DFT results

## CsAgZrF6 (P312), neutral Cs vacancy defect (Vac_{Cs}), 54 atoms per supercell
DFT (PBEsol) results
net magnetic moment of the simulation cell (spin only): 1 μ_B
maximum local spin moment: 0.123 μ_B

## YPt3P (Pm), As substituting for P, 1 in 6
PET-MAD-S 1.6 (machine-learned potential) results
substitution energy: 1.02 eV

## Rh2B (Pnma), (010) surface, 3.8 Å slab
DFT (PBEsol) results
vacuum work function: 4.90 eV

## MnCo4In (F-43m), neutral In vacancy defect (Vac_{In}), 24 atoms per supercell
r2SCAN+rVV10 results
remark: doubtful
net magnetic moment of the simulation cell (spin only): 43.6 μ_B

## TiNiGeSi (Pmn2_1), (100) surface, 7.7 Å slab
r2SCAN meta-GGA results
avg. NN distance r_NN: 2.406 Å
film thickness (nucleus to nucleus): 6.154 Å
minimum interatomic distance: 2.277 Å

## MgSnN2 (Pna21), Nb substituting for Sn, 1 in 8
DFT (PBEsol) results
substitution energy: -1.88 eV

## NbVS5 (P2_1/m), 2D sheet, number of layers: 1
DFT-LDA results
calculated energy gap: 0.00 eV

## Cs2SnBr4I2 (I4/mmm), (101) surface, 12.8 Å slab
HSE12 results
calculated E_g^dir: 2.500 eV
experimental value: Cs2SnBr4I2 (alloy, Fm-3m): optical gap 1.63 eV (film, UV-vis-NIR absorption edge)

## CdSn3Te4 (P4/mmm), (110) surface, 12.4 Å slab
HISS results
remark: doubtful
E_vac − E_CBM: 4.14 eV

## SrPdP (I4_1md), B at the P position (B_{P}), substitution level 1/10
HSE06 hybrid DFT results
substitution energy: 2.59 eV

## PbTe (P6_3/mmc)
DFT (PBEsol) results
Hill-averaged shear modulus G_H: 20.03 GPa
E_VRH: 52.01 GPa
elastic stiffness constant C11: 54.25 GPa
elastic stiffness constant C12: 30.71 GPa
elastic stiffness constant C13: 37.71 GPa
elastic stiffness constant C33: 75.26 GPa
experimental value: PbTe (Fm-3m): shear modulus 21.1 GPa (300 K, ultrasonic pulse-echo); PbTe (cubic, Fm-3m): Young's modulus 56 GPa (polycrystal, 293 K, isotropic average from single-crystal data)

## orthorhombic ZnSnN2 (Pna21)
PET-OMat-S (machine-learned potential) results
volume per atom: 13.9 Å³/atom

## Al3B2As5 (I-4m2)
HSE06 hybrid DFT results
calculated largest energy gap near the Fermi level: 1.255 eV
calculated HOMO-LUMO gap: 1.255 eV

## AgHgSI (P2_12_12_1), (010) surface, 11.3 Å slab
HSE06 hybrid DFT results
ionization potential (IP): 6.53 eV

## La6In2NO (Fm-3m), neutral O vacancy defect (Vac_{O}), 40-atom simulation cell, with respect to the elemental phases
MACE-MPA-0 (machine-learned potential) results
E_f: 6.59 eV

## SrZn2Al2 (I4/mmm)
r2SCAN meta-GGA results
volume per atom: 20.3 Å³/atom

## Ni3GeSi (P-6m2)
r2SCAN meta-GGA results
cell parameter a: 3.792 Å
unit-cell parameter c: 4.898 Å
density ρ: 7.537 g/cc
avg. NN distance r_NN: 2.338 Å
minimum interatomic distance: 2.189 Å

## Ag6InAl (R-3), (11-20) surface, 3.8 Å slab
SOGGA results
remark: doubtful: it includes the strain energy of another functional's geometry
surface energy per unit area: 1.16 J m⁻²

## MgHg2Zn2Te5 (R3m), (11-20) surface, 6.7 Å slab
HSE06 hybrid DFT results
E_vac − E_CBM: 3.60 eV

## CrNiP (Pnma), (010) surface, 5.2 Å slab
PBEsol+DMFT results
remark: not the ground state
largest paramagnetic-state d-shell local moment at long times: 3.705 μ_B
max. instantaneous d moment: 3.898 μ_B

## SiO2 (I-42d), Pb at the Si position (Pb_{Si}), substitution level 1/16
r2SCAN meta-GGA results
cell parameter a: 4.981 Å
unit-cell parameter c: 7.371 Å
average distance from the dopant site to its 4 nearest neighbors: 2.037 Å
relative change in volume per atom: 2.124 %

## PbSn3Te3Se (Amm2)
DFT (PBEsol) results
formation energy: -0.34 eV per atom

## Ba3Pd2Ga2 (Immm), (100) surface, 6.5 Å film
WC results
remark: doubtful: it includes the strain energy of another functional's geometry
surface energy per unit area: 0.78 J m⁻²

## Sr2FeTaO6 (P2_1/c), (010) surface, 11.2 Å slab
r2SCAN meta-GGA results
remark: not the ground state
surface energy per unit area: 1.30 J m⁻²